At the hybrid DFT (HSE06) level, MoWSTe3 [P3m1, no. 156] shows a computed widest band gap in the vicinity of the Fermi level of 0.889 eV and a computed gap between the highest occupied and lowest unoccupied levels of 0.889 eV.
At the WC level, a substitutional Hf impurity at the Sn site (Hf_Sn) in barium tin titanium oxide Ba2SnTiO6 [Fm-3m, no. 225] (substituted fraction x = 1/4) shows a computed widest band gap in the vicinity of the Fermi level of 2.811 eV and a computed gap between the highest occupied and lowest unoccupied levels of 2.811 eV.
At the DFT (r2SCAN) level, a substitutional Ge impurity at the P site (Ge_P) in Al3PAs2 [P3m1, no. 156] (substituted fraction x = 1/4) shows a computed widest band gap in the vicinity of the Fermi level of 1.440 eV and a computed gap between the highest occupied and lowest unoccupied levels of 0.000 eV.
At the PBE+D3(BJ) level, Ga3InSe3S [P3m1, no. 156] shows a computed widest band gap in the vicinity of the Fermi level of 0.771 eV and a computed gap between the highest occupied and lowest unoccupied levels of 0.771 eV.
At the DFT (PBE) level, Al2In3P4As [Cm, no. 8] shows a computed widest band gap in the vicinity of the Fermi level of 1.211 eV and a computed gap between the highest occupied and lowest unoccupied levels of 1.211 eV.
According to DFT (PBE), a substitutional Rb impurity at the Ba site (Rb_Ba) in cubic perovskite barium tin oxide (substituted fraction x = 1/7) has a computed widest band gap in the vicinity of the Fermi level of 0.732 eV and a computed gap between the highest occupied and lowest unoccupied levels of 0.000 eV. In the lab, undoped BaSnO3 (Pm-3m) shows a band gap of 3.0 eV.
At the PBE+D3(BJ) level, a neutral O monovacancy (V_O) (site 2 of 3) in Sn3GeO8 [Cmmm, no. 65] (24-atom simulation cell) shows a computed widest band gap in the vicinity of the Fermi level of 1.558 eV and a computed gap between the highest occupied and lowest unoccupied levels of 1.558 eV.
According to PBE0@PBE, a substitutional N impurity at the O site (N_O) (site 4 of 4) in HZO [P21/m, no. 11] (N doping level: 6.25%) has a computed widest band gap in the vicinity of the Fermi level of 3.376 eV, a computed gap between the highest occupied and lowest unoccupied levels of 2.183 eV, a total spin moment m_s of the cell of 1 Bohr magnetons and a largest atomic spin magnetic moment of 0.223 Bohr magnetons.
At the HSE06@PBE level, orthorhombic lanthanum tantalate shows a computed widest band gap in the vicinity of the Fermi level of 5.288 eV and a computed gap between the highest occupied and lowest unoccupied levels of 5.288 eV.
According to DFT (PBE), argutite (germania) has a computed widest band gap in the vicinity of the Fermi level of 1.374 eV and a computed gap between the highest occupied and lowest unoccupied levels of 1.374 eV. Measurements on it find an optical gap of 5.35 eV (rutile, direct-allowed transition).
At the DFT (PBE) level, a substitutional O impurity at the N site (O_N) (next to 1 Al and 4 Sc) in scandium aluminum nitride ScAl2N3 [P-3m1, no. 164] (substituted fraction x = 1/18) (remark: doubtful: the moment doesn't fit the electron count, so bands are partly filled on this k-mesh) shows a computed widest band gap in the vicinity of the Fermi level of 1.714 eV and a computed gap between the highest occupied and lowest unoccupied levels of 0.000 eV.
At the DFT (PBE) level, a neutral Sb interstitial in SbPbBiO6 [P312] (27-atom cell) shows a computed widest band gap in the vicinity of the Fermi level of 1.811 eV and a computed gap between the highest occupied and lowest unoccupied levels of 0.000 eV.
According to BLYP, a neutral Ge vacancy in MgCoGeO4 [Imma] (28-atom cell) (remark: doubtful) has a computed widest band gap in the vicinity of the Fermi level of 0.290 eV and a computed gap between the highest occupied and lowest unoccupied levels of 0.124 eV.
According to r2SCAN+D3(BJ), a substitutional Sn impurity at the In site (Sn_In) (site 2 of 2) in InB2N3 [P3m1, no. 156] (substituted fraction x = 1/8) has a computed widest band gap in the vicinity of the Fermi level of 0.277 eV and a computed gap between the highest occupied and lowest unoccupied levels of 0.000 eV.
According to HSE06@PBE, the hafnium zirconium oxide HfZr3O8 [Pmm2, no. 25] has a computed widest band gap in the vicinity of the Fermi level of 6.156 eV and a computed gap between the highest occupied and lowest unoccupied levels of 6.156 eV.
At the hybrid DFT (HSE06) level, a neutral Sc monovacancy (V_Sc) in yttrium scandium indium nitride YScInN3 [P3m1, no. 156] (24-atom simulation cell) shows a computed widest band gap in the vicinity of the Fermi level of 1.280 eV, a computed gap between the highest occupied and lowest unoccupied levels of 0.000 eV, a total spin moment m_s of the cell of 2.999 Bohr magnetons and a largest atomic spin magnetic moment of 0.380 Bohr magnetons.
According to DFT (PBE), the magnesium zinc oxide Mg5Zn2O7 [I4/mmm, no. 139] has a computed widest band gap in the vicinity of the Fermi level of 2.349 eV and a computed gap between the highest occupied and lowest unoccupied levels of 2.349 eV.
At the DFT-LDA level, β-silicon nitride [P63/m, no. 176] shows a computed widest band gap in the vicinity of the Fermi level of 4.154 eV and a computed gap between the highest occupied and lowest unoccupied levels of 4.154 eV. When Si3N4 (amorphous) is measured, the band gap is 5.0 eV (298 K).
At the HSE06@PBE level, GeSSe [Cc, no. 9] shows a computed widest band gap in the vicinity of the Fermi level of 2.780 eV and a computed gap between the highest occupied and lowest unoccupied levels of 2.780 eV.
At the HSE03 level, Ge2Si3 [C2/m, no. 12] shows a computed widest band gap in the vicinity of the Fermi level of 0.922 eV and a computed gap between the highest occupied and lowest unoccupied levels of 0.922 eV.
At the HSE06@PBE level, SnHf4GeSi2O16 [P-4m2, no. 115] shows a computed widest band gap in the vicinity of the Fermi level of 5.343 eV and a computed gap between the highest occupied and lowest unoccupied levels of 5.343 eV.
According to HSE06@PBE, Ga3InSe2S2 [P3m1, no. 156] has a computed widest band gap in the vicinity of the Fermi level of 1.703 eV and a computed gap between the highest occupied and lowest unoccupied levels of 1.703 eV.
According to PBE+D3, a neutral Te monovacancy (V_Te) in Zn2STe [P-4m2, no. 115] (32-atom simulation cell) has a computed widest band gap in the vicinity of the Fermi level of 1.279 eV and a computed gap between the highest occupied and lowest unoccupied levels of 1.279 eV. When undoped ZnS0.5Te0.5 (alloy) is measured, the band gap is 2.36 eV.
According to DFT-LDA, β-Ga2O3 [C2/m] has a computed widest band gap in the vicinity of the Fermi level of 1.779 eV and a computed gap between the highest occupied and lowest unoccupied levels of 1.779 eV. As measured, it has a band gap of 4.85 eV (beta, monoclinic).